DFT results

formula	symmetry	case	experimental value	functional	remark	result
WO3	Pbcm, No. 57	-	WO3 (P21/c): formation enthalpy = -200.9 kcal/mol, or -2.178 eV/atom (298 K)	HSE06	-	formation energy -2.12 eV/atom
chalcopyrite LiGaTe2	-	(101) surface plane	-	r²SCAN+rVV10	-	specific surface energy 0.47 J m-2
CoBe4B	R3m	-	-	r²SCAN	-	V/N 7.3 Å3/atom
LaMgCo	Cmcm, No. 63	-	-	r²SCAN	-	formation energy -0.02 eV/atom
ordered Ga0.5Al0.5Sb	P-4m2, No. 115	-	-	full matrix elements in PBEsol, on HSE06's bands	-	μe from full e–ph matrix elements 3800 cm² V⁻¹ s⁻¹
MoO3	R3c, No. 161	gap: G0W0, wavelength: 193, thickness: 500	MoO3 (α): band gap = 3.0 eV (approximate, reported values vary from 2.7 to 3.2 eV)	G0W0@r²SCAN	-	theoretical Eg (G0W0, target gap for shifting the spectrum) 3.92 eV
γ-MgAgSb	-	-	-	r²SCAN	-	formation energy -0.25 eV/atom
PdAl3O6H2	P-3m1, No. 164	-	-	r²SCAN, for the best-conducting or the mean polarisation	above a zero of ε1 at 1.62 eV that is too damped to count	lowest plasmon energy (best-conducting or mean polarization) 23.47 eV
ZrI2	P63/mmc, No. 194	temperature: 300	-	r²SCAN+rVV10	-	lattice thermal conductivity along the most conductive direction at room temperature (BTE, r2SCAN) 13.90 W/m·K; mean κ_lat at room temperature with no phonon–isotope scattering (r2SCAN phonon BTE) 9.81 W/m·K; 4-phonon to total scattering rate ratio for heat-carrying modes (phonon BTE, r2SCAN, 300 K) 5.4 %; mean free path above which phonons carry half of the heat at room temperature (Boltzmann transport, r²SCAN) 68.6 nm; κph,a (300 K, r2SCAN BTE) 13.90 W/m·K; lattice contribution to the thermal conductivity along b at room temperature (Boltzmann transport, r2SCAN meta-GGA) 13.90 W/m·K
HfTaMoTc	F-43m	-	-	r²SCAN	-	compression modulus 218 GPa
Se8S	P1, No. 1	-	-	r²SCAN	-	compression modulus 13 GPa
CsICl2	P63/mmc, No. 194	-	CsICl2 (R-3m): formation enthalpy = -511 kJ/mol, or -1.324 eV/atom (powder, reaction calorimetry with aqueous silver nitrate)	HSE06+D3	-	formation energy -1.20 eV/atom